We ran r2SCAN0 on Be2CdSe5Zn2 (space group I-4m2, tetragonal) and found that its computed E_gap is 3.56 eV.
Measurements on CdTe (F-43m) find a volume of 34.01 Å³/atom (diffraction). We ran LDA on CdTe (space group R-3m) and found that its average volume per atom is 30.0 A^3/atom.
When HfWAg (space group P4/nmm) (on the lattice of HfTaAg) is calculated with r2SCAN+SOC, the computed E_gap is 0.00 eV.
We ran EAM (force field) on L12 Pd3Ti and found that its bulk modulus is 142 GPa.